Calculated properties

[MACE-MPA-0 (machine-learned potential)] tetragonal Cs2PdI6 (I4/mmm) (remark: without LO-TO splitting): highest-frequency Γ mode without LO–TO splitting = 196 cm⁻¹
[r2SCAN+rVV10] monoclinic Ge4SSe2Te (Pm), Pm order with 67% unlike pairs: average volume per atom = 24 Å^3/atom
[PBE] tetragonal SrCaZr2O6 (P4/mmm): density = 4.704 g cm⁻³, average nearest-neighbor distance = 2.243 Å, cell length a = 4.154 Å, lattice parameter c = 8.307 Å, mean distance d_avg of the 6 nearest atoms from the Zr site = 2.077 Å
[r2SCAN+rVV10] trigonal platinum diselenide (P-3m1), on the lattice of PtS2 (remark: doubtful: it relaxed to a cell whose proportions differ from the given one's by over 8%; without LO-TO splitting): highest-frequency Γ mode without LO–TO splitting = 238 cm⁻¹
[PBE] cubic lanthanum aluminate, +1.5% uniaxial strain along [110]: E_strain = 2.353 meV/atom, uniaxial stress σ (positive in tension) = 4.725 GPa
[PET-OMat-S (machine-learned potential)] trigonal MnNbP2 (P-3m1): formation energy per atom = -0.7 eV/atom
[HSE06] SrSnF2I2, nanosheet, on the lattice of CaSnF2I2 (remark: doubtful): EA = 3.2 eV
[PBEsol] monoclinic Ag2In2SeTe3 (C2), -1.2% biaxial strain in the (001) plane: cell length a = 13.79 Å, cell length b = 6.264 Å, lattice parameter c = 6.402 Å, density = 6.072 g cm⁻³, average nearest-neighbor distance = 2.657 Å, shortest Te nearest-neighbour distance = 2.723 Å
[PBEsol] orthorhombic CsRbAl2BrCl5 (Imm2): cell length a = 7.253 Å, cell length b = 7.319 Å, lattice parameter c = 10.63 Å, density = 3.116 g cm⁻³, average nearest-neighbor distance = 2.665 Å
[r2SCAN] hexagonal holmium diboride (P6/mmm): magnetic moment = 1.3 Bohr magnetons per atom [experimental value: net moment = 3 μB/atom (in a field of 5 T, at 2 K, by magnetisation, on a single crystal)]
[r2SCAN] tetragonal TaPtAl2 (I4/mmm): average DOS within approximately ±0.2 eV of the Fermi level = 0.550 states/eV per atom, mean Fermi speed = 3.653 10⁵ m/s
[HSE06@PBE] trigonal InGa3S4 (P3m1): computed bandgap = 2.0 eV
[r2SCAN] orthorhombic Ni2InAs (Pmn21): formation energy per atom = -0.3 eV/atom
[r2SCAN] cubic cesium lead bromide: average volume per atom = 42 Å^3/atom [experimental value: volume = 40.45 Å³/atom (diffraction)]
[MACE-MPA-0 (machine-learned potential)] triclinic Sr5Sb3O12 (P-1): bulk elastic modulus = 108 GPa
[PBE] tetragonal LaRu2As2 (I4/mmm): average volume per atom = 19 Å^3/atom
[WC] monoclinic ZrWSn2Se4S4 (C2/m), +1.5% biaxial strain in the (100) plane (remark: doubtful: the average over energy may be far from the value at the Fermi level itself, and can even change the other way): average DOS within approximately ±0.4 eV of the Fermi level = 0.431 states/eV per atom
[SCAN] tetragonal calcium titanate (P4mm), on the lattice of PbTiO3: computed E_g (direct) = 3.383 eV [experimental value: unstrained CaTiO3 (orthorhombic perovskite, Pnma): smallest direct gap = 3.5 eV (Gamma-Gamma, approximate)]
[r2SCAN] tetragonal Pb3Ti2SiO9 (P4/mmm): computed bandgap = 1.5 eV
[PBE] rhombohedral Cd6As3Sb (R-3m): average DOS within approximately ±0.2 eV of the Fermi level = 0.249 states/eV per atom
[PBEsol] monoclinic InGaN2 (Cm): conduction-band effective mass = 0.06 m0
[PBEsol] Ta3NbC4 (Cmmm), +3% uniaxial strain along [001]: average DOS within approximately ±0.2 eV of the Fermi level = 0.329 states/eV per atom
[r2SCAN] LaTe2I2, nanosheet, on the lattice of HfTe2I2: conduction-band effective mass = 1.47 m0
[PBEsol] monoclinic MnFeNi (Cm): magnetic moment = 0.0 Bohr magnetons per atom
[PBEsol] cubic LiCrF3 (P213): magnetic moment = 0.8 Bohr magnetons per atom
[PET-OMAD-S (machine-learned potential)] alpha-zirconium, at 2 GPa: average volume per atom = 22 Å^3/atom [experimental value: Zr (P63/mmc) at ambient pressure: volume = 23.28 Å³/atom (diffraction)]
[r2SCAN0] orthorhombic YLuZr2O7 (Imma), on the lattice of LaLuZr2O7: computed E_g (direct) = 5.337 eV
[SCAN] hexagonal vanadium diboride (P6/mmm), on the lattice of NbB2: average DOS within approximately ±0.2 eV of the Fermi level = 0.520 states/eV per atom, mean Fermi speed = 4.011 10⁵ m/s
[PBEsol] orthorhombic GeWO5 (Amm2): formation energy per atom = -1.8 eV/atom
[revTPSS] CaCu5-type YCu5 (P6/mmm), -1% biaxial strain in the (0001) plane (remark: doubtful: the average over energy may be far from the value at the Fermi level itself, and can even change the other way): average DOS within approximately ±0.2 eV of the Fermi level = 0.544 states/eV per atom
[PBEsol] RuNiAl2 (P4/mmm): formation energy per atom = -0.7 eV/atom
[r2SCAN] Ba6SiGeO10 (I-42m): average volume per atom = 17 Å^3/atom